Calculated properties

At the HSE level, tetragonal Ga₂NP in P4̄m2 (remark: without LO-TO splitting) shows a maximum zone-center phonon frequency (no LO-TO splitting) of 562 cm⁻¹.

According to r²SCAN, TaSiC2 in Pmn21 has an E_form of -0.03 eV atom⁻¹.

At the HISS level, trigonal AgIrS₂ (silver iridium sulfide) in P3̄m1 shows a wavenumber of the lowest-lying optical phonon at the Brillouin zone centre (negative if imaginary) of -26.21 cm⁻¹.

At the GGA-PBEsol level, tetragonal Cr-In compound Cr₄In in I4/m shows an E_form of 0.28 eV atom⁻¹.

At the r²SCAN+rVV10 level, CrFePt2Pd2Cu2 in C222 (remark: not the ground state) shows an E_form of -0.22 eV atom⁻¹.

At the rSCAN level, rhombohedral Ca₂PtGaO₆ (calcium platinum gallium oxide) in R3̄ shows a density of states within about 0.2 eV of the Fermi energy of 0.518 states/eV per atom.

At the HSEsol level, PbBi2TiO6 in R3 shows a volume per atom of 14.7 Å^3/atom.

At the r²SCAN level, zinc-blende beryllium monoxide (+3% biaxial strain in (001), no Poisson relaxation) shows an average nearest-neighbor distance of 1.679 Å, a minimum first-shell distance around Be of 1.679 Å and a d_max from Be to its first coordination shell of 1.679 Å.

At the r²SCAN level, monoclinic Pb₄CdTe₃Se₂ in C2/m (remark: doubtful: the cell and its end members may not have kept one structure) shows a formation energy referenced to the I4/m phases of Pb₄CdTe₅ and Pb₄CdSe₅ of 17.90 meV per atom.

At the r²SCAN level, RbLiCdS2 in P3m1 shows a volume per atom of 24.7 Å^3/atom.

At the r²SCAN level, zinc-blende indium monophosphide in F4̄3m ([110], [001] shear strain component = +3.6%) shows an elastic strain energy of 4.834 meV per atom and a shear stress τ of 1.669 GPa.

According to HSE, Rb3AuCl2 in I4/mmm has an E_form of -1.42 eV atom⁻¹.

According to r²SCAN+D3(BJ)-ATM, K2ZrF6 in P-31m has a wavenumber of the lowest-lying optical phonon at the Brillouin zone centre (negative if imaginary) of -39.30 cm⁻¹, an average electronic part of the relative permittivity of 1.971, a long-wavelength index of refraction (isotropic average) of 1.404 and a birefringence (ne − no) of -0.004. In the lab, K2ZrF6 (monoclinic, C2/c) shows a refractive index of 1.466 (at 589 nm).

According to PET-MAD-S 1.6 (machine-learned potential), cubic Zr-Cu-Al compound ZrCu₄Al in F4̄3m has a volume per atom of 13.8 Å^3/atom.

According to GGA-PBEsol, Ge3Si7 in R3m has a volume per atom of 20.8 Å^3/atom.

At the HSE12+SOC level, rhombohedral La-Ni-Zn-Al compound LaNiZnAl in R3m shows a volume per atom of 20.1 Å^3/atom.

At the DFT-LDA level, tetragonal CaY₂SnC (calcium yttrium tin carbide) in P4/mmm shows a wavenumber of the lowest-lying optical phonon at the Brillouin zone centre (negative if imaginary) of 98.49 cm⁻¹.

At the DD-RSH-CAM level, triclinic Ba₂CaB₂Se₄O₂ in P1̄ shows a calculated bandgap of 4.27 eV.

At the BEEF-vdW level, orthorhombic GaAl₃Sb₃As in Pmm2 (remark: without LO-TO splitting) shows a maximum zone-center phonon frequency (no LO-TO splitting) of 330 cm⁻¹.

According to HSE06+D3, ZrSSe in P21/m (+1.5% biaxial strain in the (100) plane, other dimensions held) has a calculated bandgap of 1.49 eV. Experimentally, unstrained ZrSSe (alloy, P-3m1) has a band gap of 1.32 eV (optical absorption).

According to r²SCAN+D3(BJ), tetragonal Ba₃CaS₄ (barium calcium sulfide) in P4/mmm (remark: doubtful) has a hole effective mass (harmonic mean over directions) of 0.632 m₀.

According to HSE, orthorhombic RbAuH₂I₄ in I222 (lattice fixed to that of RbAgH₂I₄) has a calculated bandgap of 3.20 eV.

According to DFT-LDA, cubic Mg-Hf-Pt-Zn compound MgHfPtZn in F4̄3m has an E_form of -0.67 eV atom⁻¹.

According to r²SCAN, Li2CdSnS4 in I-42m (+1.5% biaxial strain in the (001) plane) has a calculated Eg^dir of 2.306 eV. In the lab, unstrained Li2CdSnS4 (orthorhombic, Pmn21) shows a band gap of 3.26 eV.